First-principles data

Task: estimate the DFT-PBE result for the (0001) surface of corundum-type diindium trioxide (d_slab = 9.8 Å).
Answer: E_vac − E_CBM 5.10 eV
Experimentally, In2O3 (Ia-3) has an electron affinity of 4.5 eV.

Q: What does DFT-r2SCAN give for the (100) surface of GaAlAs2 (space group Pmn21, no. 31) (d_slab = 8.1 Å)?
A: The ionization potential (IP) is 5.45 eV.

Task: estimate the DFT-PBEsol result for the (0001) surface of dhcp Co (space group P63/mmc) (4.0 Å film).
Answer: workfunction 5.11 eV
Experimentally, Co (hcp, P63/mmc) has a work function of 5.1 eV ((0001) face, 300 K, photoemission).

Task: estimate the revPBE result for Ta3In (space group Fm-3m, no. 225) (remark: doubtful: it includes the strain energy of another functional's geometry).
Answer: enthalpy of mixing ΔH_mix with respect to pure Im-3m tantalum and Im-3m indium 244.7 meV per atom

Q: What does GFN1-xTB (tight binding) give for InGa2Al3P6 (space group Cm, no. 8)?
A: The polycrystalline shear modulus in the Voigt-Reuss-Hill approximation is 35.70 GPa, the E_VRH is 91.62 GPa, the maximum phonon frequency at Γ (simulation cell) is 383.9 1/cm, the energy of mixing ΔE_mix (reference states: GaAlP2 and InAlP2, both in space group R3m) is -38.85 meV per atom, the VRH Poisson's ratio is 0.283 and the Vickers hardness H_V from an empirical formula is 5.390 GPa.

Task: estimate the DFT (LDA) result for a neutral H interstitial in L12 Ni3Fe (space group Pm-3m) (32-atom cell).
Answer: spin polarisation near the Fermi level -52.73 %, total magnetic moment per cell 35.91 μB and largest single-site spin moment (m_max) 2.718 μB

Task: estimate the PET-OMAD-S (machine-learned potential) result for GeBi2Te4 (space group I-4m2, no. 119).
Answer: atomic volume 32.3 Å³ per atom
As measured, GeBi2Te4 (R-3m) has a volume of 29.61 Å³/atom (diffraction).

Q: What does r2SCAN+rVV10 give for substitutional Mn on the Zn site (site 2 of 2) in CdHgZn2S4 (space group P3m1, no. 156) (substitution level 1/8)?
A: The total magnetic moment per cell is 5 μB and the largest single-site spin moment (m_max) is 4.210 μB.

Task: estimate the EAM (force field) result for CoAgAl (space group P3m1, no. 156).
Answer: bulk modulus B_0 133 GPa

Q: What does DFT-PBEsol give for the (10-10) surface of Sr2MgH6 (space group P-3m1, no. 164) (d_slab = 14.1 Å)?
A: The E_vac − E_CBM is 1.18 eV.

Task: estimate the DFT-PBE result for Ta2WPtSi2Ge2 (space group Pm, no. 6).
Answer: Si–neighbour distance averaged over the 6 closest atoms 2.640 Å and Ge–neighbour distance averaged over the 6 closest atoms 2.668 Å

Q: What does SevenNet-l3i5 (machine-learned potential) give for Pb2AlNbO6 (space group P4/mmm, no. 123)?
A: The atomic volume is 12.7 Å³ per atom.

Q: What does DFT-PBE give for a neutral Nb-site vacancy (next to 3 C and 3 N) in Nb4CN3 (space group Cm, no. 8) (24-atom supercell, elemental reference states)?
A: The ΔE_f is 4.02 eV.

Task: estimate the HSE06@PBE result for the (110) surface of aluminium antimonide (space group F-43m, no. 216) (d_slab = 4.4 Å).
Answer: calculated bandgap energy 2.09 eV
Experimentally, bulk AlSb (sphalerite, F-43m) has a band gap of 1.6 eV (298 K).

Task: estimate the DFT-HSE06 result for silicon(IV) oxide (space group I41/amd, no. 141).
Answer: calculated bandgap energy 8.15 eV
When SiO2 (quartz, P3121) is measured, the band gap is 9.0 eV (approximate).

Q: What does DFT-r2SCAN give for WGeSi (space group Cm, no. 8)?
A: The length of lattice vector a is 8.627 Å, the lattice constant b is 3.268 Å, the lattice parameter c is 12.66 Å, the mass density is 11.07 g/cm³, the average nearest-neighbour interatomic distance is 2.615 Å and the conventional unit cell angle β is 106.9 deg.

Q: What does DFT-PBE give for Ge2COS (space group Cc, no. 9)?
A: The heat of formation is -0.15 eV atom⁻¹.

Task: estimate the DFT-PBE result for substitutional Pb on the Zr site (site 1 of 2) in Zr3TiN4 (space group P4/mmm, no. 123) (1-in-12 doping, with +0.75% equibiaxial strain parallel to (001)).
Answer: substitution energy 7.05 eV

Q: What does DFT-PBEsol give for Re2N (space group P63/mmc)?
A: The atomic volume is 11.3 Å³ per atom.

Q: What does PBEsol+D3 give for the (11-20) surface of GaAlNP (space group P3m1, no. 156) (d_slab = 5.3 Å)?
A: The E_vac − E_CBM is 4.41 eV.

Task: estimate the DFT-r2SCAN result for a neutral H interstitial in HfTaC2 (space group R-3m) (28-atom cell, from the pure elements).
Answer: ΔE_f 1.66 eV

Task: estimate the DFT-PBE result for the (010) surface of Al2PAs (space group Cm, no. 8) (d_slab = 11.9 Å).
Answer: ionization potential (IP) 5.50 eV

Q: What does DFT (LDA) give for the (100) surface of alpha-moly disilicide (d_slab = 4.8 Å)?
A: The workfunction is 5.10 eV.
In experiments on MoSi2 (I4/mmm), the work function is 4.73 eV.

Task: estimate the DFT-PBE result for the (11-20) surface of wurtzite zinc monosulfide (d_slab = 7.6 Å).
Answer: ionization potential (IP) 6.25 eV
Experimentally, ZnS (phase not stated) has an ionisation energy of 7.5 eV.

Q: What does DFT (LDA) give for the (11-20) surface of ilmenite-type MgSnO3 (space group R-3) (7.9 Å film)?
A: The ionization potential (IP) is 7.08 eV.

Task: estimate the DFT-PBEsol result for the (10-10) surface of PdNi (space group R-3m, no. 166) (d_slab = 5.4 Å).
Answer: DOS near E_F (about ±0.2 eV) 1.692 states/eV per atom, spin polarisation near the Fermi level -73.08 % and largest single-site spin moment (m_max) 0.886 μB

Task: estimate the DFT-PBEsol result for Si3C (space group R-3m, no. 166).
Answer: DOS near E_F (about ±0.4 eV) 0.225 states/eV per atom

Task: estimate the DFT-PBEsol result for Ca4Hf3ZrS12 (space group Pm, no. 6).
Answer: heat of formation -1.82 eV atom⁻¹

Q: What does DFT-PBEsol give for the (110) surface of anatase-type ZrO2 (space group I41/amd) (7.1 Å film)?
A: The ionization potential (IP) is 5.91 eV.

Q: What does DFT-r2SCAN give for WTaO4 (space group P-421m)?
A: The DOS near E_F (about ±0.4 eV) is 0.337 states/eV per atom.

Task: estimate the revTPSS result for substitutional Bi on the Sn site in SnGe2 (space group P-3m1, no. 164) (substitution level 1/8) (remark: doubtful: it includes the strain energy of another functional's geometry).
Answer: substitution energy 0.66 eV

Q: What does DFT-PBEsol give for the (110) surface of Rb2KScH6 (space group Fm-3m, no. 225) (d_slab = 9.7 Å)?
A: The calculated minimum vertical band gap is 2.642 eV.